Q: What does EAM (force field) give for L12 Cu₃Pt?
A: The volume is 11.8 Å³/atom.

Task: estimate the PET-MAD-S 1.6 (machine-learned potential) result for orthorhombic ordered IrSn₀.₅Ge₀.₅ [Pbcm, #57] (2/2 SL).
Answer: volume 17.6 Å³/atom

Q: What does HSEsol give for SrCaAg2P2 [P-3m1]?
A: The volume is 21.4 Å³/atom.

Q: What does GGA-PBEsol give for orthorhombic NiRh₂W [Amm2, #38]?
A: The volume is 13.2 Å³/atom.

Q: What does GGA-PBEsol give for Zn2SiGeP2Sb2 [P1] (1 + 1 superlattice)?
A: The volume is 23.0 Å³/atom.

Q: What does SevenNet-0 (machine-learned potential) give for post-perovskite GeMgO₃ [Cmcm, #63]?
A: The volume is 9.4 Å³/atom.
As measured, GeMgO3 (C2/c) has a volume of 10.88 Å³/atom (293 K, diffraction).

Q: What does r2SCAN meta-GGA give for tetragonal Al₂CLu₆O [P4/mmm, #123] (2/2 SL)?
A: The volume is 20.2 Å³/atom.

Q: What does MS-PBEl give for monoclinic As₂TaW [P2₁/c, #14] (2/2 SL)?
A: The volume is 16.8 Å³/atom.

Q: What does GGA-PBEsol give for hexagonal LiPSr [P-6m2, #187]?
A: The volume is 21.8 Å³/atom.

Task: estimate the PET-OMat-S (machine-learned potential) result for orthorhombic CoFeMn [Cmme, #67] (2/2 SL).
Answer: volume 11.4 Å³/atom

Q: What does GGA-PBEsol give for orthorhombic AuNiPt₈Ru₂ [Pmm2, #25] (1/1 SL)?
A: The volume is 14.6 Å³/atom.

Q: What does GGA-PBEsol give for rhombohedral CdHgSSe [R-3m, #166] (2/2 SL)?
A: The volume is 21.3 Å³/atom.

Task: estimate the PET-OMat-S (machine-learned potential) result for orthorhombic Al₃Ga₃Ir₂Rh₄ [Pmmm, #47] (2/2 SL).
Answer: volume 13.8 Å³/atom

Task: estimate the r²SCAN+D3(BJ) result for 3R-TaS2 [R3m].
Answer: volume 19.4 Å³/atom
Experimentally, TaS2 (Fmm2) has a volume of 35.06 Å³/atom (diffraction).

Task: estimate the GGA-PBEsol result for tetragonal FeIr₂Mo [P4/mmm, #123].
Answer: volume 13.3 Å³/atom

Task: estimate the GGA-PBEsol result for tetragonal CoInMgPt [P4/mmm, #123] (1/1 SL).
Answer: volume 15.1 Å³/atom